Calculated properties

Compound & Space group & Method & Result & expt. \\
\hline
1T-TiSe2 & - & r2SCAN+rVV10 & cell volume per atom 22.1 Å^3/atom & volume 21.80 Å³/atom (diffraction) \\
beryllium iron selenide Be35FeSe36 & P1 & r²SCAN & theoretical density 4.02 g cm⁻³; energy relative to competing phases 108 meV atom⁻¹; atomization energy per atom 3.99 eV per atom & - \\